fergusonite YNbO$_{4}$ (C2/c, #15) by MACE-MPA-0 (machine-learned potential) -> formation enthalpy -3.27 eV/atom
NaLiVF$_{6}$ (P312, #149) by r2SCAN+SOC -> density of states within about 0.2 eV of the Fermi energy 0.851 states/eV per atom, maximum local spin moment 1.013 Bohr magnetons, magnitude of the largest atomic orbital magnetic moment 0.123 Bohr magnetons
Ag$_{2}$SiO$_{3}$ (P2$_{1}$2$_{1}$2$_{1}$, #19), ε_[010] = +1.6%, uniaxial by HSE -> computed smallest direct gap 2.107 eV
SnMo$_{2}$S$_{3}$Se$_{3}$ (P3m1, #156) by r2SCAN+D3(BJ) -> formation enthalpy -0.56 eV/atom
Zn3Se2Te (I-4m2) by Stillinger-Weber (force field) -> lowest q = 0 optical phonon frequency ν$_{opt}$ (minus sign if imaginary) 85.89 cm-1
NaAuSe$_{2}$ (C2/m, #12) by MACE-MPA-0 (machine-learned potential) -> Hill shear modulus 12.02 GPa, E$_{VRH}$ 31.93 GPa, Voigt-Reuss-Hill Poisson ratio ν$_{VRH}$ 0.328, isotropic aggregate V$_{P}$ 2.881 km/s, S-wave velocity of the polycrystalline material 1.456 km/s, θ$_{D}$ from the mean sound velocity 160.7 K
VSe (P6$_{3}$/mmc, #194), -1.2% (10-10) biaxial strain by GGA-PBEsol (remark: not the ground state) -> V/N 16.5 Å³/atom; vs experiment: unstrained VSe (P63/mmc): volume = 16.59 Å³/atom (diffraction)
GeBi$_{2}$Se$_{4}$ (R-3m, #166), (0001) biaxial strain, ε$_{∥}$ = +1.6%, ε$_{⊥}$ = 0 by GGA-PBEsol -> avg. NN distance r$_{NN}$ 2.800 angstrom, smallest first-neighbour distance of selenium 2.703 angstrom, distance from Se to its farthest first-shell neighbor 3.028 angstrom
BeAg2SnTe4 (No. 5) by r²SCAN -> total-energy difference E − E(ordered I-42m) -36.18 meV per atom
CoAgAl$_{6}$ (R-3, #148) by PET-OMat-S (machine-learned potential) (remark: doubtful: the cell is unstable against strain in DFT) -> single-crystal elastic constant C11 88.60 GPa, single-crystal elastic constant C12 75.62 GPa, single-crystal elastic constant C13 55.17 GPa, single-crystal elastic constant C33 87.08 GPa, single-crystal elastic constant C44 8.60 GPa
CoNiIn12 (I4/mmm), +0.75% biaxial strain in the (110) plane by r²SCAN -> V/N 23.4 Å³/atom
LaIr$_{2}$Ga$_{2}$ (P4/nmm, #129) by PET-OMat-S (machine-learned potential) -> lowest q = 0 optical phonon frequency ν$_{opt}$ (minus sign if imaginary) 36.00 cm-1
PbGe$_{3}$C$_{2}$ (P3m1, #156), -1.5% (11-20) biaxial strain by MS0 -> density of states within about 0.2 eV of the Fermi energy 0.094 states/eV per atom, strain energy 4.955 meV per atom, direction-averaged in-plane stress σ$_{ip}$ (positive for tension) -3.078 GPa
ordered Ge$_{0.75}$Si$_{0.25}$ (P2$_{1}$/m, #11), (001) biaxial strain, ε$_{∥}$ = +2%, ε$_{⊥}$ = 0 by GFN1-xTB (tight binding) (remark: without LO-TO splitting) -> highest optical phonon frequency at Γ 383 cm-1
TiNi$_{6}$Pb (P4/mmm, #123), lattice fixed to that of TiNi$_{6}$Ge by HSE -> single-crystal elastic constant C33 387.0 GPa, single-crystal elastic constant C44 146.4 GPa, Voigt-Reuss-Hill Poisson ratio ν$_{VRH}$ 0.317, isotropic aggregate V$_{P}$ 6.267 km/s, S-wave velocity of the polycrystalline material 3.241 km/s, θ$_{D}$ from the mean sound velocity 483.5 K
Rb$_{2}$VBr$_{5}$ (I4mm, #107), ε_[001] = -2.4%, uniaxial by GGA-PBEsol -> magnetic moment 0.25 μ_B/atom
MoRh$_{8}$ (I4/mmm, #139), -3% (001) biaxial strain by GGA-PBEsol -> density of states within about 0.2 eV of the Fermi energy 1.017 states/eV per atom, strain energy 40.39 meV per atom, direction-averaged in-plane stress σ$_{ip}$ (positive for tension) -16.18 GPa
Mn$_{2}$GeCl$_{6}$ (C2/m, #12) by PBEsol+SOC -> magnetic moment 1.11 μ_B/atom
IrPd2Ge4 (P-1), -1% uniaxial strain along [001] by LDA -> density of states within about 0.2 eV of the Fermi energy 0.330 states/eV per atom
Mg6SiGe3 (Cm) by r²SCAN -> density 3.338 g/cc, avg. NN distance r$_{NN}$ 2.649 angstrom, cell parameter a 13.90 angstrom, b-axis length 8.074 angstrom, cell parameter along the c axis 9.827 angstrom, ∠(a, c) of the conventional cell 135.0 °
F (I4/m, #87) by rev-vdW-DF2 (remark: doubtful: two programs disagree under rev-vdW-DF2) -> V/N 16.3 Å³/atom
Cu$_{2}$MnZrS$_{4}$ (Fmm2, #42) by GGA-PBEsol -> electron band mass 0.89 m0
NbSi$_{7}$C$_{3}$Ge$_{5}$ (R3m, #160) by r2SCAN+SOC -> density of states within about 0.4 eV of the Fermi energy 0.204 states/eV per atom
MgSnSeTe (P6$_{3}$mc, #186) by LDA (remark: doubtful: it includes the strain energy of another functional's geometry) -> formation enthalpy -0.59 eV/atom
ScBiGa$_{2}$O$_{6}$ (P-3, #147) by r²SCAN -> hole effective mass (harmonic mean over directions) 2.733 m0
WMn$_{4}$Al (F-43m, #216) by HSE03 (remark: doubtful) -> magnetic moment 2.21 μ_B/atom
Hf$_{2}$PdAs$_{4}$ (P-4m2, #115) by RPA@r2SCAN -> formation enthalpy -0.69 eV/atom
Ba3Ga2Ge2 (Immm) by HISS -> θ$_{D}$ from the mean sound velocity 233.4 K
Nb$_{4}$Ir$_{4}$Ga$_{2}$BiSb (I-4, #82), +6.75% shear deformation between [110] and [001] by r2SCANh+SOC -> computed E$_{g}$ 1.03 eV
La2Pt8NiPd (P6/mmm) by MACE-MPA-0 (machine-learned potential) -> V/N 18.6 Å³/atom
BaRuO3 (P63mc) by r²SCAN -> V/N 14.5 Å³/atom; vs experiment: BaRuO3 (R-3m): volume = 13.78 Å³/atom (diffraction)
Cd$_{3}$Hg$_{2}$Se$_{2}$Te$_{3}$ (Cm, #8) by Stillinger-Weber (force field) -> Hill shear modulus 19.96 GPa, E$_{VRH}$ 52.34 GPa, single-crystal elastic constant C11 75.24 GPa, single-crystal elastic constant C12 33.06 GPa, single-crystal elastic constant C13 30.20 GPa, single-crystal elastic constant C33 78.19 GPa